Calculated properties

vdW-DF3-opt2 gives EuCd2P2 [P-3m1] a lattice constant a of 4.322 Å and a lattice constant c of 6.976 Å. Experiment gives it a = 4.325, c = 7.177 Å (trigonal CaAl2Si2-type, 298 K, XRD).
optB88-vdW predicts that D023 Al3Hf [I4/mmm, no. 139] has a volume of 17.2 Å³ per atom.